{"formula": "Zr2Fe", "sg": "I4/mcm", "case": "(101) surface, 10.4 Å film", "xc": "DFT (PBEsol)", "electron work function [eV]": 3.83}
{"formula": "wurtzite MgO(11-20) surface", "sg": "P6_3mc, hexagonal", "case": "9.9 Å thick", "xc": "DFT (PBEsol)", "E_vac − E_CBM [eV]": 2.58, "experiment": "MgO (Fm-3m): electron affinity = 0.85 eV"}
{"formula": "orthorhombic SnS(010) surface", "sg": "Pnma, orthorhombic", "case": "8.1 Å thick", "xc": "DFT (PBE)", "remark": "doubtful: it includes the strain energy of another functional's geometry", "surface energy γ [J m-2]": 0.30}
{"formula": "monoclinic Ni4Pt4Ge3Si5", "sg": "Pm, monoclinic", "xc": "MACE-MPA-0 (machine-learned potential)", "G_VRH [GPa]": 61.38, "aggregate Young's modulus Y (VRH) [GPa]": 162.3, "Poisson's ratio (Voigt–Reuss–Hill average)": 0.322}
{"formula": "ThCr2Si2-type Rh2BaAs2", "case": "P atom occupying an As lattice site (PAs), sublattice concentration 1/10", "xc": "DFT (PBEsol)", "substitution energy E_sub [eV]": -0.54}
{"formula": "ZrMoTe4", "sg": "P21/m", "case": "neutral Te vacancy (site 4 of 4), 24-atom cell, from the pure elements", "xc": "PET-MAD-S 1.6 (machine-learned potential)", "remark": "doubtful: it includes the strain energy of another functional's geometry", "energy of formation [eV]": 1.98}
{"formula": "4H-NbSe2", "sg": "P-6m2", "xc": "PBE+D3(BJ)", "atomic volume [Å^3/atom]": 20.6, "experiment": "volume = 22.24 Å³/atom (diffraction)"}
{"formula": "α-PbO2-type GeO2(100) surface", "sg": "Pbcn, orthorhombic", "case": "8.8 Å thick", "xc": "rSCAN", "remark": "doubtful: it includes the strain energy of another functional's geometry", "surface energy γ [J m-2]": 1.71}
{"formula": "SnSi3Ge4", "sg": "P-43m", "case": "B substituting for Si, 1 in 12", "xc": "DFT (PBEsol)", "calculated HOMO-LUMO energy gap ΔEHL [eV]": 0.000}
{"formula": "fcc ScH2(110) surface", "case": "8.4 Å thick", "xc": "DFT (PBEsol)", "density of states N(E) averaged over approximately EF ± 0.2 eV [states/eV per atom]": 0.279}
{"formula": "rocksalt YbS(001) surface", "case": "14.1 Å thick", "xc": "SCAN", "remark": "4f levels left out", "calculated bandgap [eV]": 2.28, "experiment": "bulk YbS (Fm-3m): band gap = 1.0 eV (approximate)"}
{"formula": "trigonal AlInAs2(11-20) surface", "sg": "P3m1, trigonal", "case": "8.3 Å thick", "xc": "MS2", "remark": "doubtful: it includes the strain energy of another functional's geometry", "surface energy γ [J m-2]": 0.58}
{"formula": "orthorhombic TiHfO4(100) surface", "sg": "Pmma, orthorhombic", "case": "3.9 Å thick", "xc": "DFT (PBEsol)", "surface energy γ [J m-2]": 0.78}
{"formula": "monoclinic HfO2(001) surface", "case": "5.2 Å thick", "xc": "HSEsol", "remark": "doubtful: the cells may differ in a second way, such as a distortion that only some of them made, so their differences needn't come from the stated change", "VBM depth below vacuum [eV]": 8.31}
{"formula": "chalcopyrite ZnSnAs2", "sg": "I-42d", "case": "(110) surface, 6.2 Å film", "xc": "DFT (PBEsol)", "electron work function [eV]": 4.91}
{"formula": "orthorhombic Bi2Li2Se3S(100) surface", "sg": "Imm2, orthorhombic", "case": "14.0 Å thick", "xc": "RPBE", "VBM depth below vacuum [eV]": 4.69}
{"formula": "trigonal SnO2(0001) surface", "sg": "P3_121, trigonal", "case": "10.4 Å thick", "xc": "HSE06 hybrid DFT", "VBM depth below vacuum [eV]": 8.52, "experiment": "SnO2 (rutile, P42/mnm): ionisation energy = 8.5 eV"}
{"formula": "rhombohedral BiNaS2", "sg": "R-3m, rhombohedral", "xc": "DFT (PBEsol)", "calculated bandgap [eV]": 1.36, "experiment": "BiNaS2 (alloy, Fm-3m): band gap = 1.4 eV (nanostructure, optical absorption)"}
{"formula": "monoclinic NbTaO5(010) surface", "sg": "P2_1/m, monoclinic", "case": "9.6 Å thick", "xc": "DFT (PBEsol)", "nearest-neighbor distance averaged over all atoms [Å]": 1.884, "geometric slab thickness excluding atomic radii [Å]": 8.613, "smallest interatomic separation [Å]": 1.786}
{"formula": "D023 Al3Zr", "case": "neutral vacancy on the Al sublattice (VAl) (site 1 of 3), Al-rich limit, 40-atom supercell", "xc": "DFT-LDA", "remark": "doubtful: it includes the strain energy of another functional's geometry", "energy of formation [eV]": 2.15}
{"formula": "CdI2-type SnSe2", "xc": "HSEsol", "calculated minimum direct energy gap [eV]": 1.486, "experiment": "smallest direct gap = 1.62 eV (CdI2 type (C6), direct transition, optical absorption)"}
{"formula": "orthorhombic LiGeTaO5", "sg": "Pnma, orthorhombic", "xc": "DFT (PBE)", "hole effective mass (harmonic mean over directions) [m_0]": 2.696}
{"formula": "monoclinic Pt3S2Se4", "sg": "C2/m, monoclinic", "case": "neutral antisite Se on the S sublattice (SeS), pure-element reservoirs, 27-atom supercell", "xc": "PET-OMat-S (machine-learned potential)", "remark": "doubtful: it includes the strain energy of another functional's geometry", "energy of formation [eV]": 0.00}
{"formula": "HfZrO4", "sg": "Cmmm", "xc": "r2SCAN meta-GGA", "atomic volume [Å^3/atom]": 12.6}